Calculated properties

We ran r2SCAN on a (110)-oriented surface of Mn-Ni-Ga compound MnNi2Ga3 in P4/mmm (5.8 Å film) and found that its net moment is 0.61 μB per atom.
When a (100)-oriented surface of Ni-Al compound Ni5Al3 in Pbam (9.9 Å film) is calculated with PBEsol, the density of states within about 0.2 eV of the Fermi level is 0.545 states/eV per atom.
We ran SCAN+rVV10 on ordered Mn3Si0.5Ge1.5 in R3m (remark: doubtful: it includes the strain energy of another functional's geometry) and found that its energy of mixing from Mn3Ge2 and Mn3Si2 in the R-3m structure is -2.235 meV/atom.
We ran SevenNet-l3i5+D3(BJ) (machine-learned potential) on β-Y2NCl3 and found that its energy of formation is -2.28 eV per atom.
We ran PBEsol on a (001)-oriented surface of chromium cobalt phosphide CrCoP in Pnma (13.1 Å film) and found that its net moment is 0.59 μB per atom.
When RbCdInI4Br2 in C2 is calculated with r2SCAN, the shear modulus (Hill average) is 4.64 GPa, the Young's modulus (Hill average) is 12.44 GPa, the energy of mixing from RbCdInBr6 and RbCdInI6 in the P312 structure is -0.768 meV/atom, the Poisson's ratio (Hill average) is 0.339, the longitudinal speed of sound in a polycrystal is 2.119 km/s and the transverse speed of sound in a polycrystal is 1.045 km/s.
We ran PBEsol on a (110)-oriented thortveitite-type manganese pyroarsenate surface (10.4 Å film) (remark: not the ground state) and found that its surface energy is 0.42 J/m².
When a neutral niobium-site vacancy (site 2 of 6) in Nb-W-Pt compound Nb14WPt in Cmmm (32-atom cell) is calculated with N12, the density of states within about 0.4 eV of the Fermi level is 1.062 states/eV per atom.
When a sheet of gadolinium tritelluride (GdTe3) in Cmcm (1 layer) is calculated with rVV10, the energy of formation is -0.86 eV per atom.
We ran PBEsol on RbSbO2 in C2/c and found that its calculated widest gap near the Fermi level is 2.150 eV and its calculated gap between filled and empty levels is 2.150 eV.
When a neutral tin-site vacancy (site 3 of 5) in ordered Si0.5Sn0.5 in Imm2 (30-atom cell, Sn-rich) is calculated with LDA (remark: doubtful: it includes the strain energy of another functional's geometry), the defect formation energy is 2.22 eV.
When a neutral selenium antisite on the sulfur site (next to 1 Mo and 2 Ta) in TaMoS2Se2 in Pmc2_1 (24-atom cell, from the pure elements) is calculated with rVV10, the defect formation energy is 0.66 eV.
We ran r2SCAN on a hafnium atom occupying a zirconium lattice site (site 2 of 2) in D024 ZrPt3 (1 in 8) and found that its lattice constant a is 5.686 Å, its lattice constant c is 9.291 Å, its mean distance from the doped site to its 12 nearest neighbours is 2.840 Å and its change in volume per atom is -0.146 %.
When a (010)-oriented surface of ytterbium platinum germanide YbPtGe in Pnma (8.7 Å film) is calculated with HISS (remark: doubtful), the density of states within about 0.2 eV of the Fermi level is 0.301 states/eV per atom.
We ran r2SCAN on a (001)-oriented Cs3H2F surface in Immm (6.5 Å film) and found that its calculated band gap is 2.45 eV.
We ran r2SCAN on the nickel gold antimonide Ni3AuSb8 in R-3 and found that its calculated band gap is 0.00 eV.
We ran HSEsol on SbSe in C2/m and found that its calculated gap between filled and empty levels is 0.000 eV.
When the Au-Ag-Cd compound Au4Ag2Cd3 in C2/m is calculated with PBEsol, the calculated band gap is 0.00 eV.
We ran r2SCAN on a neutral manganese-site vacancy in a sheet of manganese disulfide (MnS2) (36-atom cell) and found that its work function is 6.17 eV.
We ran HSE06 on a silver atom occupying a zinc lattice site (site 2 of 2) in ordered Cd0.25Hg0.25Zn0.5Te in R3m (1 in 8) and found that its calculated widest gap near the Fermi level is 0.998 eV and its calculated gap between filled and empty levels is 0.000 eV.
When a (110) film of Ti-Ta-Mo compound Ti2TaMo3 (about 9 Å thick, with Nb for the outermost Ti) is calculated with PBEsol, the work function is 4.63 eV.
We ran r2SCAN on the Mn-Fe-Co compound Mn6FeCo5 in Immm (remark: doubtful: the cell isn't fully relaxed) and found that its net moment is 1.92 μB per atom.
We ran HSE06 on a (010)-oriented surface of zirconium ruthenium silicide Zr3Ru2Si4 in C2/m (6.0 Å film) and found that its calculated band gap is 0.00 eV.
Experimentally, ErNiAl (P-62m) has a = 6.97, c = 3.8 Å (polycrystal, powder X-ray diffraction). When the Er-Ni-Al compound ErNiAl in P-62m is calculated with PBEsol, the lattice constant a is 6.905 Å, the lattice constant c is 3.757 Å, the density is 8.124 g/cm³, the mean distance to the nearest neighbour is 2.638 Å and the shortest distance between two atoms is 2.497 Å.